Computed values

Cu2TiP2 (space group P-3m1), on the lattice of Cu2HfP2; LDA; mean density of states in a window of roughly ±0.2 eV centred on EF: 0.223 states/eV per atom
MgCd₃S₂TeSe (space group Cm); r2SCAN; static dielectric constant κ: 9.0
SrCaHgP₂ (space group Cmc2₁); DD-r²SCANH; calculated Eg: 1.32 eV
ZrMoSe₄ (space group Pmmn); vdW-DF2 (remark: doubtful: it includes the strain energy of another functional's geometry); enthalpy of formation: -0.73 eV/atom
ordered Sn₀.₅Si₀.₁₂₅Ge₀.₃₇₅ (space group R3m); r2SCAN; a-axis length: 4.308 Å; c lattice constant: 42.55 Å; ρ: 5.250 g/cm3; average nearest-neighbor distance ⟨dNN⟩: 2.591 Å
CsB₂NbO₆ (space group R3̄m); MACE-MPA-0 (machine-learned potential); compression modulus: 60 GPa
RuIrNiAl₃ (space group P3m1); r2SCAN; ρ: 9.337 g/cm3; average nearest-neighbor distance ⟨dNN⟩: 2.524 Å; a-axis length: 4.174 Å; c lattice constant: 5.104 Å; mean Ir-site bond distance (CN = 8): 2.559 Å
BaPbHf2O6 (space group Cm); LDA; mean atomic volume: 15.2 Å³/atom
AlGaCO (space group Pmm2); HSE06; calculated Eg: 1.91 eV
BeZn₃S₂Se₂ (space group Amm2); PBEsol; enthalpy of formation: -0.76 eV/atom
IrGe (space group P63/mmc); LDA; elastic Debye temperature θD: 311.5 K [lab value: IrGe (Pnma): Debye temperature = 160 K (polycrystal, calorimetric, T^3 term of normal-state low-temperature heat capacity)]
zinc-blende BeSe (space group F4̄3m); MGGAC; calculated min. direct gap: 6.222 eV [lab value: smallest direct gap = 5.5 eV (zincblende, direct gap at zone centre)]
NaCdP (space group P63/mmc); r²SCAN+rVV10+SOC; hole effective mass (harmonic mean over directions): 0.159 m_e
CaNiZn₄ (space group P6̄m2); BLYP; enthalpy of formation: -0.30 eV/atom
Cs4AuLiAs2 (space group C2/m); PBEsol; softest optical mode frequency at q = 0 (negative if unstable): 37.02 1/cm
Ba₂CaS₃ (space group P3̄m1); PET-OMAD-S (machine-learned potential); mean atomic volume: 28.5 Å³/atom